Within DFT-LDA, D022 VNi3 (I4/mmm) is found to have a density of states within about 0.2 eV of the Fermi level of 0.675 states/eV per atom and a mean Fermi velocity of 2.705 10⁵ m/s. Within LAK, Pt4NiCu5 (P4/mmm) ((001)-plane biaxial strain: +2%, cell clamped out of plane) (remark: doubtful) is found to have a density of states within about 0.2 eV of the Fermi level of 0.807 states/eV per atom, a spin polarisation near the Fermi level of -33.78 % and a largest spin moment on one atom of 0.747 μB. CaPt2ZnGe (P4/nmm) (on the lattice of CaPt2ZnSi) was studied in r2SCAN meta-GGA, where its density of states within about 0.2 eV of the Fermi level equals 0.446 states/eV per atom, its elastic constant C11 equals 148.5 GPa, its elastic constant C12 equals 91.70 GPa, its elastic constant C13 equals 143.4 GPa, its elastic constant C33 equals 202.2 GPa and its elastic constant C44 equals 37.31 GPa. RuP (Pnma) (at 12 GPa) was studied in DFT-LDA, where its density of states within about 0.2 eV of the Fermi level equals 0.517 states/eV per atom. Within DFT-LDA, Zr2FeSi2 (C2/m) is found to have a density of states within about 0.2 eV of the Fermi level of 0.565 states/eV per atom. YCuSi (P4/nmm) (at a pressure of 3 GPa) was studied in AM05, where its density of states within about 0.2 eV of the Fermi level equals 0.400 states/eV per atom. Within DFT-LDA, GaBiSe (R-3m) is found to have a density of states within about 0.2 eV of the Fermi level of 0.405 states/eV per atom. GeSiC (Ima2) (at a pressure of 9 GPa) was studied in r2SCAN meta-GGA, where its density of states within about 0.2 eV of the Fermi level equals 0.330 states/eV per atom. WMn2Ge (P4/mmm) ((001)-plane biaxial strain: +2.25%, cell clamped out of plane) was studied in WC, where its density of states within about 0.2 eV of the Fermi level equals 0.472 states/eV per atom and its mean Fermi velocity equals 3.186 10⁵ m/s. NbRu2Co (Pmm2) was studied in r²SCAN+rVV10, where its density of states within about 0.2 eV of the Fermi level equals 1.020 states/eV per atom. Cr3Au (Pm-3n) was studied in LDA (VWN), where its density of states within about 0.2 eV of the Fermi level equals 1.165 states/eV per atom. Within HSE06 hybrid DFT, CeCu2Si2 (I4/mmm) (remark: doubtful: the cells may be in different spin or electronic states, so their differences needn't come from the stated change) is found to have a density of states within about 0.2 eV of the Fermi level of 0.600 states/eV per atom. Fe2AlB2 MAB phase (uniaxial strain ε = +2.4% along [100]) was studied in r2SCAN meta-GGA, where its density of states within about 0.2 eV of the Fermi level equals 0.154 states/eV per atom, its spin polarisation near the Fermi level equals 53.57 %, its largest spin moment on one atom equals 1.606 μB, its energy relative to the unstrained cell equals 6.347 meV/atom and its uniaxial stress, positive in tension equals 9.282 GPa. In the lab, unstrained Fe2AlB2 (Cmmm) shows an ordered moment of 1.3 μB (for Fe, 8 K, neutron powder diffraction). Y2PdMn3Ga4 (P-4m2) was studied in r2SCAN meta-GGA, where its density of states within about 0.2 eV of the Fermi level equals 0.504 states/eV per atom, its spin polarisation near the Fermi level equals -9.32 % and its largest spin moment on one atom equals 4.029 μB. trigonal BaSi2 (P-3m1) (under biaxial strain of -1.5% in the (11-20) plane) was studied in MS1, where its density of states within about 0.2 eV of the Fermi level equals 0.235 states/eV per atom, its mean Fermi velocity equals 5.632 10⁵ m/s, its energy relative to the unstrained cell equals 4.597 meV/atom and its mean in-plane stress, positive in tension equals -1.818 GPa. Within vdW-DF-cx, RhPt3 (Pm-3m) ((001)-plane biaxial strain: +2.4%, cell clamped out of plane) is found to have a density of states within about 0.2 eV of the Fermi level of 1.926 states/eV per atom, a mean Fermi velocity of 3.233 10⁵ m/s, an energy relative to the unstrained cell of 29.73 meV/atom and a mean in-plane stress, positive in tension of 12.69 GPa. Within optB88-vdW, Mo3PtB4 (Pmmm) is found to have a density of states within about 0.2 eV of the Fermi level of 0.498 states/eV per atom. Within WC, PdPt2Sb2 (R-3m) (uniaxial strain ε = -2% along [11-20]) is found to have a density of states within about 0.2 eV of the Fermi level of 0.376 states/eV per atom. Within r²SCAN+rVV10, Rh2Ag3 (R-3m) (at a pressure of 4 GPa) is found to have a density of states within about 0.2 eV of the Fermi level of 0.870 states/eV per atom. CeLi2In (P4/mmm) (+4.5% shear deformation between [001] and [100]) was studied in MS0, where its density of states within about 0.2 eV of the Fermi level equals 1.151 states/eV per atom, its mean Fermi velocity equals 2.570 10⁵ m/s and its energy relative to the unstrained cell equals 4.231 meV/atom. MoMnCu6 (P-6m2) (on the lattice of MoMnCo6) was studied in r2SCAN meta-GGA, where its density of states within about 0.2 eV of the Fermi level equals 0.566 states/eV per atom, its spin polarisation near the Fermi level equals -26.02 % and its largest spin moment on one atom equals 3.923 μB. ThCuPO (P4/nmm) was studied in GAM, where its density of states within about 0.2 eV of the Fermi level equals 0.064 states/eV per atom. MoPt2 (Immm) was studied in r2SCAN meta-GGA, where its density of states within about 0.2 eV of the Fermi level equals 0.591 states/eV per atom and its mean Fermi velocity equals 5.547 10⁵ m/s. Fe3Ni2 (P-3m1) was studied in DFT (PBEsol), where its density of states within about 0.2 eV of the Fermi level equals 1.022 states/eV per atom, its spin polarisation near the Fermi level equals -79.40 %, its largest spin moment on one atom equals 2.751 μB, its magnetocrystalline anisotropy (positive for an easy axis) equals -0.020 meV/atom, its magnetocrystalline anisotropy per volume (positive for an easy axis) equals -0.264 MJ/m³ and its orbital moment of the most magnetic element equals 0.062 μB. When Fe0.6Ni0.4 (alloy, Fm-3m) is measured, the ordered moment is 2.44 μB (polycrystal, for Fe, 298 K, disordered, neutron scattering). When Ni0.4Fe0.6 (alloy, Fm-3m) is measured, the magnetic anisotropy constant is 0.001 MJ/m³ (single crystal, 298 K, nominal composition).